Computed values

Rh7Sn [Fm-3m], Sb_Sn, 1/4 substitution by DFT-HSE06 → electronic density of states near the Fermi level (within about 0.4 eV) 0.740 states/eV per atom
LuPdSn [P31m], Sc_Lu, 1/9 substitution by DFT-HSE06 → electronic density of states near the Fermi level (within about 0.4 eV) 0.323 states/eV per atom
Co2PtPd(1 0 0) slab [P4/nmm], film thickness 5.3 Å by DFT-PBEsol → workfunction 5.1 eV
Y4CoGa3 [Pmm2], neutral Co-on-Ga antisite (site 2 of 3), 32-atom cell, from the pure elements by DFT-HSE06 (remark: doubtful: it includes the strain energy of another functional's geometry) → ΔEf 2.3 eV
BaAuAl2Ge [I4mm], Sb_Ge, 1/5 substitution by DFT-PBEsol → electronic density of states near the Fermi level (within about 0.4 eV) 0.325 states/eV per atom
Mg2Zn2Se3Te [Cm], (010) surface, 10.4 Å film by r2SCAN+D3(BJ) → conduction band minimum below the vacuum level 3.3 eV
La2RuZn4 [P4/nmm] by PET-OMat-S (machine-learned potential) → ΔEf -0.3 eV per atom
KLiS, (100)-oriented film, thickness ≈ 13 Å, Cs substituted for the outermost K by DFT-r2SCAN → conduction band minimum below the vacuum level 0.7 eV
Ba5Ag [P4/mmm] by DFT-HSE06 (remark: doubtful: it includes the strain energy of another functional's geometry) → ΔEf -0.1 eV per atom
Sc2AuAg3 [P4mm], W substituting for Sc (next to 9 Ag and 1 Au), 1 in 8 by r2SCAN+SOC (remark: doubtful: it includes the strain energy of another functional's geometry) → energy of substitution 3.9 eV
LaY5N6 [C2/m] by r2SCAN+rVV10 (remark: doubtful) → conduction-band effective mass 0.20 m0
Tl5BiTe4 [C2/m] by DFT-PBEsol → min. optical phonon freq. at Γ (imag. as negative) 21.33 cm^-1
Mn2CoB2 [Cmmm] by DFT-HSE06 → electronic density of states near the Fermi level (within about 0.4 eV) 0.206 states/eV per atom, spin polarization ratio near the Fermi energy 34.37 %, largest local spin magnetic moment μ_spin 3.456 μ_B
FePtCu [Imm2] by TASK → electronic density of states near the Fermi level (within about 0.2 eV) 0.444 states/eV per atom, average band velocity magnitude at EF 5.672 10⁵ m/s, spin polarization ratio near the Fermi energy -45.30 %, largest local spin magnetic moment μ_spin 3.344 μ_B
CaMn2Bi2 [P-3m1], neutral Mn-on-Bi antisite, 30-atom cell by DFT-r2SCAN (remark: doubtful: the moment doesn't fit the electron count, so bands are partly filled on this k-mesh) → calculated E_LUMO − E_HOMO 0.000 eV
Co [Fm-3m] by MEAM (force field) → volume 11 A^3/atom [experiment: volume 11.13 Å³/atom (diffraction)]